Calculated properties

1. LaLuO3 (C2/m, No. 12): GGA-PBEsol volume 14.4 A^3/atom
2. Pd4AuSn (C2/m): r²SCAN volume 16.1 A^3/atom
3. TaCo2Ni (R-3m, No. 166): EAM (force field) volume 12.2 A^3/atom
4. Ga2AlP3 (C2, No. 5): r²SCAN volume 20.3 A^3/atom
5. Pd3NiSb8 (R-3, No. 148): r²SCAN volume 22.5 A^3/atom
6. YCuIn (P-62m, No. 189): r²SCAN volume 20.9 A^3/atom
7. MgRhPdZn (F-43m, No. 216): r2SCAN+SOC volume 14.2 A^3/atom
8. ordered Sn0.5Ge0.5S0.5Se0.5 (P21/m, No. 11): DFT-LDA volume 22.5 A^3/atom
9. V2MoAl (Ama2, No. 40): PET-OMAD-S (machine-learned potential) volume 13.9 A^3/atom
10. SrGeN2 (I-42d): GGA-PBEsol volume 14.3 A^3/atom
11. MoW4Al (C2/m, No. 12): r²SCAN volume 15.7 A^3/atom
12. La3InGe (Fmmm): MACE-MPA-0 (machine-learned potential) volume 29.8 A^3/atom
13. GaAl5P3Sb3 (Pmm2, No. 25): TM volume 24.1 A^3/atom
14. Sc3MnC3 (Cmcm, No. 63): GGA-PBEsol volume 12.7 A^3/atom
15. ZrAuAl (F-43m, No. 216): MACE-MPA-0 (machine-learned potential) volume 21.3 A^3/atom
16. PbZrO3 (R-3, No. 148): r²SCAN volume 17.2 A^3/atom [observed: PbZrO3 (Pbam): volume 14.25 Å³/atom (300 K, diffraction)]